DFT results

ScCl3 (space group P21/c, No. 14) (under 8 GPa pressure) was studied in rev-vdW-DF2, where its density equals 3.324 g/cm³, its mean distance to the nearest neighbour equals 2.471 Å and its mean distance from the Sc site to its 4 nearest neighbours equals 2.463 Å. Experiment gives ScCl3 (D0_5 type, R-3) at ambient pressure a density of 2.39 g/cm³.
NaLiSn4Cl10 (space group I422, No. 97) (under 6 GPa pressure) was studied in DFT-r2SCAN, where its volume equals 21.7 Å³ per atom.
HgMg4Se2Te3 (space group R3m) (-0.8% uniaxial strain along [11-20]) was studied in GW (G0W0@r²SCAN), where its computed band gap equals 1.79 eV.
Within DFT-r2SCAN, B20-type MnGe is found to have a density of states within about 0.2 eV of the Fermi level of 0.497 states/eV per atom, a spin polarisation near the Fermi level of -15.61 % and a largest spin moment on one atom of 2.854 μB. In the lab, it shows an ordered moment of 1.81 μB (B20, for Mn, neutron powder diffraction).
Within DFT-r2SCAN, MnPt2Zn (space group R-3m, No. 166) is found to have an energy of formation of -0.63 eV per atom.
TiSn3S7Se (space group R3m) was studied in MVS, where its computed smallest direct gap equals 1.107 eV.
Sn2GeTe3 (space group C2/c, No. 15) was studied in B3PW91, where its computed smallest direct gap equals 0.729 eV.
MoPt7 (space group I4/mmm, No. 139) was studied in DFT-PBEsol, where its energy of formation equals -0.16 eV per atom.
TiNbNi2Al4 (space group Pmm2, No. 25) was studied in DFT-PBEsol, where its volume equals 14.2 Å³ per atom.
Ni3P2 (space group P-4m2) (+3% uniaxial strain along [100], other dimensions held) was studied in DFT-HSE06, where its computed band gap equals 0.00 eV.
Within DFT (LDA), MgGaSbS (space group R3m) (remark: doubtful: it includes the strain energy of another functional's geometry) is found to have an energy of formation of -0.70 eV per atom.
LiVIrAl (space group F-43m, No. 216) was studied in PET-OMat-S+D3(BJ) (machine-learned potential) (remark: without LO-TO splitting), where its top optical phonon equals 488 cm⁻¹.
Within DFT-r2SCAN, MoWO5 (space group C2/c, No. 15) is found to have an energy of formation of -2.08 eV per atom.
Pd2CuSn (space group P4/mmm, No. 123) (under 6 GPa pressure) was studied in DFT-HSE06, where its computed band gap equals 0.00 eV.
Within HISS, MnF2 (space group I4/mmm, No. 139) is found to have a net moment of 0.00 μB per atom.
Ce2GeBr2 (space group P-3m1, No. 164) was studied in rev-vdW-DF2+SOC, where its density of states within about 0.2 eV of the Fermi level equals 3.019 states/eV per atom, its largest spin moment on one atom equals 0.775 μB and its largest orbital moment on one atom, in size equals 0.663 μB.